Simulation summary

- tetragonal Li2PbGeTe4 in I-42m: DFT (r2SCAN) density 5.549 g/cc, mean distance to the closest neighbouring atom 2.738 Å, cell parameter a 7.428 Å, lattice parameter c 8.722 Å, average Te-site bond length (3 nearest neighbors) 2.708 Å
- tetragonal HfTiWSn in P4mm: DFT (LDA) (remark: doubtful: it includes the strain energy of another functional's geometry) ΔH_f -0.24 eV per atom
- Ir2Ag3 in R-3m: HSE12s lowest Γ-point phonon frequency excluding acoustic modes (imaginary reported as negative) 35.35 cm^-1
- tetragonal La3AuGa2 in P4/mmm: DFT (r2SCAN) DOS near E_F (about ±0.2 eV) 0.840 states/eV per atom
- cubic Fr2TlInI6 in Fm-3m: RS-DDH theoretical band-gap energy 1.92 eV
- rhombohedral ZrTeHBr in R3m: HSE06+D3 cell volume per atom 21.2 A^3/atom
- ReB2-type RuB2, under uniaxial strain of +1% in the [0001] direction: hybrid DFT (HSE06) cell volume per atom 8.8 A^3/atom [observed: unstrained RuB2 (Pmmn): volume = 8.97 Å³/atom (diffraction)]
- monoclinic Pt2S2SeTe in Pm, shear strain of +0.75% between the [010] and [100] directions: rVV10 lowest Γ-point phonon frequency excluding acoustic modes (imaginary reported as negative) 93.03 cm^-1
- rhombohedral Pb2GeSn in R-3m: DFT (r2SCAN) lowest Γ-point phonon frequency excluding acoustic modes (imaginary reported as negative) 21.38 cm^-1
- VFeF6 in R-3, +2% biaxial strain in the (0001) plane: DFT (r2SCAN) largest local magnetic moment (spin contribution) 4.099 Bohr magnetons
- SrCu2SiS3Se in P1, +0.8% biaxial strain in the (001) plane: DFT-PBEsol cell volume per atom 20.7 A^3/atom
- cubic ZrMnCoGe in F-43m: WC ΔH_f -0.34 eV per atom